Within HSE, MgV2Rh3 [P4/mmm] (using the MgTi2Rh3 cell parameters) is found to have a density of states within about 0.2 eV of the Fermi level of 0.472 states/eV per atom, a spin polarisation near the Fermi level of 80.33 % and a largest spin moment on one atom of 1.492 μB.
Within r2SCAN+SOC, La2GaSi3 [Pmm2] (on the lattice of Sr2GaSi3) is found to have a density of states within about 0.2 eV of the Fermi level of 0.550 states/eV per atom.
Within r2SCAN+SOC, PdCoO2 delafossite ((0001)-plane biaxial strain: -1.2%) is found to have a density of states within about 0.2 eV of the Fermi level of 0.121 states/eV per atom, an energy relative to the unstrained cell of 3.933 meV/atom and a mean in-plane stress, positive in tension of -5.258 GPa.
Within GGA-PBEsol, Gd3ScO [Pm-3m] (+1.2% biaxial strain in the (001) plane) (remark: not the ground state) is found to have a density of states within about 0.2 eV of the Fermi level of 1.053 states/eV per atom, a spin polarisation near the Fermi level of -28.90 %, a largest spin moment on one atom of 6.963 μB, an energy relative to the unstrained cell of 2.167 meV/atom and a mean in-plane stress, positive in tension of 1.222 GPa.
Ti2RuZn [P4/mmm] was studied in vdW-DF3-opt1, where its density of states within about 0.2 eV of the Fermi level equals 0.456 states/eV per atom and its mean Fermi velocity equals 3.040 10⁵ m/s.
TaW4 [I4/mmm] was studied in GGA-PBEsol, where its density of states within about 0.2 eV of the Fermi level equals 0.324 states/eV per atom, its shear modulus (Hill average) equals 141.3 GPa, its Young's modulus (Hill average) equals 366.3 GPa, its elastic constant C11 equals 511.2 GPa, its elastic constant C12 equals 194.2 GPa and its elastic constant C13 equals 196.8 GPa. In the lab, Ta0.2W0.8 (alloy, Im-3m) shows a Young's modulus of 321 GPa (polycrystal, powder metallurgy, read from smoothed curve).
Within r²SCAN, TiMo2 [Cmme] is found to have a density of states within about 0.2 eV of the Fermi level of 1.153 states/eV per atom, a Drude plasma energy (mean over directions) of 5.663 eV and a resistivity times mean free path, ρλ (mean over directions) of 7.275 10⁻¹⁶ Ω m².
Within r2SCAN+rVV10, CoAuP [P4/nmm] is found to have a density of states within about 0.2 eV of the Fermi level of 0.721 states/eV per atom.
Within DFT-LDA, LaSc2Zn [P4mm] is found to have a density of states within about 0.2 eV of the Fermi level of 1.400 states/eV per atom and a mean Fermi velocity of 2.093 10⁵ m/s.
ordered Sn0.25Ge0.75Te [P3m1] was studied in DFT-LDA, where its density of states within about 0.2 eV of the Fermi level equals 0.102 states/eV per atom.
Zn4Si [I-42m] was studied in DFT-LDA, where its density of states within about 0.2 eV of the Fermi level equals 0.294 states/eV per atom.
PdNi2Al [P4/mmm] was studied in WC, where its density of states within about 0.2 eV of the Fermi level equals 0.883 states/eV per atom, its mean Fermi velocity equals 2.585 10⁵ m/s, its spin polarisation near the Fermi level equals -45.82 % and its largest spin moment on one atom equals 0.306 μB.
D022 VNi3 was studied in rev-vdW-DF2, where its density of states within about 0.2 eV of the Fermi level equals 0.682 states/eV per atom and its mean Fermi velocity equals 2.696 10⁵ m/s.
D019 Fe3Sn [P63/mmc] (+1% uniaxial strain along [1-100], other dimensions held) was studied in HSE12, where its density of states within about 0.2 eV of the Fermi level equals 0.267 states/eV per atom, its spin polarisation near the Fermi level equals -18.06 % and its largest spin moment on one atom equals 3.177 μB. As measured, unstrained Fe3Sn (P63/mmc) has an ordered moment of 2.27 μB (single crystal, for Fe, 2 K, SQUID saturation magnetisation per Fe).
Within GGA-PBEsol, MgAuGa [F-43m] is found to have a density of states within about 0.2 eV of the Fermi level of 0.385 states/eV per atom and a mean Fermi velocity of 10.36 10⁵ m/s.
Within optB86b-vdW, MoCoAl5 [P4/mmm] is found to have a density of states within about 0.2 eV of the Fermi level of 0.592 states/eV per atom, a spin polarisation near the Fermi level of -6.45 % and a largest spin moment on one atom of 0.584 μB.